Computed values

monoclinic Zn2Cd4Se3S3 (Pc, #7), superlattice with a 2 + 2 repeat
functional: Stillinger-Weber (force field)
average volume per atom: 24.5 Å³ per atom

fcc lead
functional: SCAN
average volume per atom: 30.9 Å³ per atom
observed: volume 30.32 Å³/atom (diffraction)

orthorhombic Zn2Cd2SeTe3 (Pmm2, #25)
functional: GLLB-SC
calculated bandgap energy: 1.21 eV

rhombohedral ReScCaSrO6 (R-3m, #166), superlattice with a 2 + 2 repeat
functional: r²SCAN
remark: doubtful: it includes the strain energy of another functional's geometry
E_f: -2.85 eV/atom

gallium(II) sulfide (GaS), 2D form
functional: HSE06@PBE
calculated minimum direct band gap: 3.601 eV

MnFeCo2Pt2Ni2 (Pmmm), 2 + 2 superlattice
functional: BLYP
average volume per atom: 13.2 Å³ per atom

monoclinic CdCaCl4 (C2/m, #12)
functional: PBE+D3(BJ)
E_f: -1.87 eV/atom

trigonal Sn2SSe3 (P3m1, #156)
functional: SevenNet-l3i5+D3(BJ) (machine-learned potential)
average volume per atom: 25.3 Å³ per atom

Sn2Ge2Se2TeS (Pm), 2 + 2 superlattice
functional: rVV10
E_f: -0.33 eV/atom

monoclinic Al2GaInO6 (Cm, #8), superlattice with a 1 + 1 repeat
functional: PBEsol
average electron effective mass: 0.30 m_0

cubic Li2AgSb (Fm-3m, #225)
functional: LDA
remark: doubtful: the cell's symmetry or starting geometry may have kept it from a lower structure
N(E) within ~0.4 eV of E_F: 0.249 states/eV per atom

rhombohedral As2FeGaO6 (R3m, #160)
functional: LDA
remark: not the ground state
net spin moment: 0.50 μB/atom

PtSSe, 2D form, 2L, parallel, top-layer Se over bottom-layer S
functional: r2SCAN+rVV10
bilayer binding energy: 0.176 J m-2

trigonal Zn2HgCdS2Se2 (P3m1, #156), superlattice with a 2 + 2 repeat
functional: r²SCAN
average electron effective mass: 0.12 m_0

monoclinic PdNiBaAs2 (P2/m, #10), superlattice with a 2 + 2 repeat
functional: PBEsol
mass density: 7.343 g/cc
mean nearest-neighbour (NN) spacing: 2.591 Å
a: 4.284 Å
length of lattice vector b: 4.230 Å
c-axis length: 22.57 Å
β angle of the conventional unit cell: 90.23 degrees

indium monosulfide (InS), 2D form, two monolayers stacked with a 180° twist, sulfur above indium
functional: optB88-vdW
bilayer binding energy: 0.329 J m-2